First-principles data

AuAlI4 in I-4 / r2SCAN+D3(BJ) / volume: 38.1 Å³ per atom
CdCaNaSb in F4̄3m, fixed NaCaCdBi cell / MS2 / calculated min. direct gap: 0.226 eV
D019 GaFe₃ in P6₃/mmc, ε_[0001] = -0.8%, uniaxial / hybrid DFT (HSE06) (remark: doubtful) / minimum optical phonon frequency ω_min at the Γ point (imaginary modes negative): 87.19 cm-1
Li₄KCsAsP in Pmm2 / PET-MAD-S 1.6+D3(BJ) (machine-learned potential) / Voigt–Reuss–Hill shear modulus: 14.99 GPa / VRH Young's modulus: 36.66 GPa / νH: 0.223 / longitudinal sound velocity vl (polycrystalline): 3.957 km/s / polycrystalline transverse sound velocity: 2.364 km/s / ΘD (elastic): 271.4 K
V₃HfCN₂ in Imm2 / r2SCAN+SOC / near-Fermi-level density of states (DOS, window half-width ≈ 0.2 eV): 0.597 states/eV per atom
HgSb2Se2Cl2 in C2/m, +2.4% biaxial strain in the (001) plane, other dimensions held / GW (G0W0@PBE) / calculated min. direct gap: 1.795 eV
TiNbCu2 in P4/mmm / AM05 / near-Fermi-level density of states (DOS, window half-width ≈ 0.2 eV): 0.902 states/eV per atom / Fermi velocity averaged over the Fermi surface: 4.292 10⁵ m/s
Be₃Hg₃Se₄Te₂ in P3m1 / r2SCAN+SOC / volume: 24.7 Å³ per atom
cubic perovskite TiMgO₃ / DFT (PBEsol) / mean high-frequency relative permittivity: 6.413 / mean long-wavelength refractive index: 2.532 / Δn (ne − no): 0.000 [measured: TiMgO3 (geikielite (hexagonal), R-3): refractive index 2.19 (mean index)]
Y3GaO6 in Cmc21, at 12 GPa / hybrid DFT (HSE06) (remark: without LO-TO splitting) / highest optical phonon frequency at Γ: 723 cm-1
Au₅Ta in C2/m / DFT (PBEsol) / minimum optical phonon frequency ω_min at the Γ point (imaginary modes negative): 56.94 cm-1
HgCd₂MgTe₄ in I4̄2m / PET-OMAD-S (machine-learned potential) / compression modulus: 38 GPa
PbZn2HgSe2Te2 in Cm / hybrid DFT (HSE06) / formation enthalpy: -0.48 eV atom⁻¹
Ga₂SrH₂ in P3̄m1 / PET-OMAD-S (machine-learned potential) / volume: 15.0 Å³ per atom [measured: volume 15.71 Å³/atom (diffraction)]
PtBaGe₃ in I4mm / DFT (r2SCAN) / ρ(300 K): 21.0 μΩ cm
Na₅RbP₂ in P3m1 / DFT (PBEsol) / stiffness matrix element C44: 9.08 GPa / νH: 0.253 / longitudinal sound velocity vl (polycrystalline): 3.923 km/s / polycrystalline transverse sound velocity: 2.256 km/s / ΘD (elastic): 250.1 K
AuCuLu₁₀ in I4/mmm, ε_[001] = -1.2%, uniaxial / SOGGA / volume: 25.0 Å³ per atom
BiBaK in F4̄3m / DFT (PBEsol) / volume: 47.0 Å³ per atom
ZnCd₂BeS₄ in R3m, ε_[112̄0] = +2.4%, uniaxial / DFT (PBEsol) / minimum optical phonon frequency ω_min at the Γ point (imaginary modes negative): 33.41 cm-1 / mean high-frequency relative permittivity: 6.080 / mean long-wavelength refractive index: 2.466
AgRbBi2S4 in C2 / optB86b-vdW / calculated band-gap energy: 1.13 eV
AgGaCl3Br in P1, +1% uniaxial strain along [100] / DFT (PBEsol) / elastic strain energy: 0.050 meV atom⁻¹ / uniaxial stress σ (positive in tension): 0.052 GPa
Sn₄Mn in Fmmm / DFT (PBEsol) / calculated band-gap energy: 0.00 eV
AsNO in I2₁2₁2₁ / DFT (PBEsol) / ΘD (elastic): 342.1 K
Li₂Ag₄CaSr₅ in C2/m / DFT (r2SCAN) / average Li-site bond length (8 nearest neighbors): 3.476 Å
M-type LuTaO4 in C2/c / DFT (r2SCAN) / average Lu-site bond length (8 nearest neighbors): 2.320 Å
AlSc₂GaN₄ in Pmmm / WC / calculated min. direct gap: 0.763 eV
PbSnSeTe in P4/nmm / rVV10 / formation enthalpy: -0.43 eV atom⁻¹
TlInTeS4 in I-4 / hybrid DFT (HSE06) / calculated band-gap energy: 1.91 eV
orthorhombic perovskite InBiO₃ in Pna2₁, biaxial ε∥ = +1%, (010) plane / hybrid DFT (HSE06) / lattice constant a: 5.995 Å / lattice parameter b: 5.561 Å / lattice parameter c: 8.606 Å / calculated density: 8.606 g cm⁻³ / mean nearest-neighbor separation: 2.143 Å / shortest Bi nearest-neighbour distance: 2.140 Å [measured: InBiO3 (Pna21): a = 5.955, b = 5.602, c = 8.386 Å (diffraction, on the paper's own axes)]
ZnLa₂O₂ in I4/mmm / PET-OMat-S (machine-learned potential) (remark: without LO-TO splitting) / highest optical phonon frequency at Γ: 380 cm-1
Hf₃Se in Cmcm / DFT (PBEsol) (remark: without LO-TO splitting) / highest optical phonon frequency at Γ: 214 cm-1
YSc₅N₆ in P2/m / PET-OMAD-S (machine-learned potential) / formation enthalpy: -2.03 eV atom⁻¹